Simulation summary

We ran DFT-LDA on BaTiO3 in Amm2 and found that its direction-averaged optical dielectric constant is 6.134 and its directionally averaged long-wavelength refractive index is 2.477. As measured, it has a refractive index of 2.395 (orthorhombic, at 589 nm, least principal value). As measured, BaTiO3 (tetragonal perovskite, P4mm) has an electronic permittivity of 5.3 (single crystal, ellipsometry).

We ran GGA-PBEsol on cinnabar-type HgSe (biaxially strained by +3% in the (10-10) plane) (remark: doubtful) and found that its direction-averaged optical dielectric constant is 12.80 and its directionally averaged long-wavelength refractive index is 3.577. In the lab, unstrained HgSe (F-43m) shows an electronic permittivity of 12 and a refractive index of 3.46 (at 589 nm).

When rock-salt KBr in Fm-3m is calculated with GGA-PBEsol, the direction-averaged optical dielectric constant is 2.615, the directionally averaged long-wavelength refractive index is 1.617 and the birefringence Δn (ne − no) is 0.000. In experiments on it, the electronic permittivity is 2.39 (low temperature) and the refractive index is 1.5599 (at 589.3 nm, 293 K).

We ran GGA-PBE on LiNiO6I in P312 (remark: doubtful) and found that its direction-averaged optical dielectric constant is 6.405.

When Tl2InGaSe4 in I-42m, No. 121 (+4.5% strain along the [001] axis, no transverse cell relaxation) is calculated with GGA-PBE (remark: doubtful), the direction-averaged optical dielectric constant is 8.733 and the directionally averaged long-wavelength refractive index is 2.955.

When TiSiC2 in P3m1, No. 156 (under uniaxial strain of -1% in the [0001] direction) is calculated with GGA-PBEsol (remark: doubtful), the direction-averaged optical dielectric constant is 13.89.

We ran revPBE+D3(BJ)-ATM on h-ScN in P63/mmc (remark: doubtful) and found that its direction-averaged optical dielectric constant is 7.832 and its directionally averaged long-wavelength refractive index is 2.799. In experiments on ScN (Fm-3m), the electronic permittivity is 8.3 (film, spectroscopic ellipsometry) and the refractive index is 2.46.

When B3 AlP is calculated with DFT-LDA, the direction-averaged optical dielectric constant is 8.390, the directionally averaged long-wavelength refractive index is 2.897 and the birefringence Δn (ne − no) is 0.000. As measured, AlP (F-43m) has an electronic permittivity of 7.4 (cubic) and a refractive index of 3 (zincblende, 300 K).

We ran GGA-PBEsol on Sc2InAlN4 in P4/mmm (remark: doubtful) and found that its direction-averaged optical dielectric constant is 10.43 and its directionally averaged long-wavelength refractive index is 3.230.

We ran GGA-PBE on ordered Sc0.5Al0.5N in P4/mmm, No. 123 (biaxially strained by -2% in the (001) plane) (remark: doubtful) and found that its direction-averaged optical dielectric constant is 10.10.

When TiO2 in Pnma, No. 62 (biaxially strained by -4.5% in the (001) plane) is calculated with GGA-PBEsol, the direction-averaged optical dielectric constant is 4.412 and the directionally averaged long-wavelength refractive index is 2.100. When unstrained TiO2 (phase not stated) is measured, the refractive index is 2.7 (at 632 nm, 298 K). When unstrained TiO2 (rutile, P42/mnm) is measured, the electronic permittivity is 7 (single crystal, direction not clearly stated).

We ran GGA-PBE on tetragonal KNbO3 (biaxially strained by +2.25% in the (001) plane) and found that its direction-averaged optical dielectric constant is 6.302, its directionally averaged long-wavelength refractive index is 2.510 and its birefringence Δn (ne − no) is -0.066. As measured, unstrained KNbO3 (Amm2) has an electronic permittivity of 4.5 (single crystal, at 1060 nm, square of refractive index at 1.06 um) and a refractive index of 2.33 (at 633 nm). As measured, unstrained KNbO3 (orthorhombic, Amm2) has a size of the birefringence of 0.1323 (single crystal, at 1064 nm).

We ran PBE+D3(BJ) on ordered AlTe0.5Se0.5 in R3m, No. 160 (remark: doubtful) and found that its direction-averaged optical dielectric constant is 7.735 and its directionally averaged long-wavelength refractive index is 2.781.

When RbH in Fm-3m (on the lattice of KH) is calculated with GGA-PBEsol, the direction-averaged optical dielectric constant is 3.193.

We ran GGA-PBE on ZnTe in F-43m, No. 216 (remark: doubtful) and found that its direction-averaged optical dielectric constant is 9.134 and its directionally averaged long-wavelength refractive index is 3.022. Measurements on ZnTe (F-43m) find an electronic permittivity of 7.4 and a refractive index of 3.06 (zincblende, single crystal, at 589 nm, 298 K).

We ran GGA-PBE on NaCl-type SrTe and found that its direction-averaged optical dielectric constant is 5.942, its directionally averaged long-wavelength refractive index is 2.438 and its birefringence Δn (ne − no) is 0.000. Experimentally, SrTe (Fm-3m) has a refractive index of 2.408 (at 589 nm).

When rock-salt CsCl in Fm-3m is calculated with GGA-PBEsol, the direction-averaged optical dielectric constant is 2.510, the directionally averaged long-wavelength refractive index is 1.584 and the birefringence Δn (ne − no) is 0.000. When it is measured, the refractive index is 1.531 (rock-salt, at 656 nm, high-temperature phase). When CsCl (Pm-3m) is measured, the electronic permittivity is 2.62 (optical frequencies).

We ran GGA-PBE on BaSe in Fm-3m, No. 225 (same cell size and shape as SrSe) and found that its direction-averaged optical dielectric constant is 5.836, its directionally averaged long-wavelength refractive index is 2.416 and its birefringence Δn (ne − no) is 0.000. When unstrained BaSe (B1, Fm-3m) is measured, the refractive index is 2.268 (at 589 nm). When unstrained BaSe (rock-salt, Fm-3m) is measured, the electronic permittivity is 4.97.

When wurtzite BP in P63mc is calculated with DFT-LDA, the direction-averaged optical dielectric constant is 9.157. In the lab, BP (zinc-blende, F-43m) shows an electronic permittivity of 8.2.

When ordered Al0.5Ga0.5As in P-4m2, No. 115 is calculated with GGA-PBEsol (remark: doubtful), the direction-averaged optical dielectric constant is 11.71 and the directionally averaged long-wavelength refractive index is 3.421.

We ran GGA-PBEsol on Zn3SeTe2 in I-4m2, No. 119 (+2.4% strain along the [001] axis, no transverse cell relaxation) (remark: doubtful) and found that its direction-averaged optical dielectric constant is 8.774.

When CaMg2AsBi in P3m1, No. 156 is calculated with GGA-PBEsol (remark: doubtful), the direction-averaged optical dielectric constant is 12.02.

When AlBP2 in P3m1 is calculated with GGA-PBEsol (remark: doubtful), the direction-averaged optical dielectric constant is 9.923 and the directionally averaged long-wavelength refractive index is 3.150.

When Cu3NbS4 in P-43m, No. 215 (same cell size and shape as Cu3VS4) is calculated with r2SCAN meta-GGA, the direction-averaged optical dielectric constant is 6.744, the directionally averaged long-wavelength refractive index is 2.597 and the birefringence Δn (ne − no) is 0.000.

We ran GGA-PBEsol on wurtzite GaP (under uniaxial strain of +2.4% in the [11-20] direction) (remark: doubtful) and found that its direction-averaged optical dielectric constant is 10.50 and its directionally averaged long-wavelength refractive index is 3.241. Experimentally, unstrained GaP (F-43m) has an electronic permittivity of 9.036 (300 K) and a refractive index of 3.31 (visible).

We ran GGA-PBEsol on PbHgS2 in P-4m2, No. 115 (remark: doubtful) and found that its direction-averaged optical dielectric constant is 8.521 and its directionally averaged long-wavelength refractive index is 2.919.

When Cd3SSe2 in Imm2, No. 44 is calculated with GGA-PBE (remark: doubtful), the direction-averaged optical dielectric constant is 7.670 and the directionally averaged long-wavelength refractive index is 2.769.

We ran GGA-PBEsol on InAl2P2As in Imm2 (remark: doubtful) and found that its direction-averaged optical dielectric constant is 9.710 and its directionally averaged long-wavelength refractive index is 3.116.

We ran GGA-PBE on Al4P2AsSb in Pmm2, No. 25 (1.5 GPa) (remark: doubtful) and found that its direction-averaged optical dielectric constant is 9.535 and its directionally averaged long-wavelength refractive index is 3.088.

When wurtzite AlN in P63mc, No. 186 (biaxially strained by +2% in the (0001) plane) is calculated with GGA-PBEsol, the direction-averaged optical dielectric constant is 4.624. Experimentally, unstrained AlN (P63mc) has an electronic permittivity of 4.6.

When SrCaAsI in Pmm2, No. 25 is calculated with GGA-PBEsol (remark: doubtful), the direction-averaged optical dielectric constant is 5.061 and the directionally averaged long-wavelength refractive index is 2.250.

We ran GGA-PBEsol on ordered In0.5Al0.5N in P3m1, No. 156 (remark: doubtful) and found that its direction-averaged optical dielectric constant is 6.413.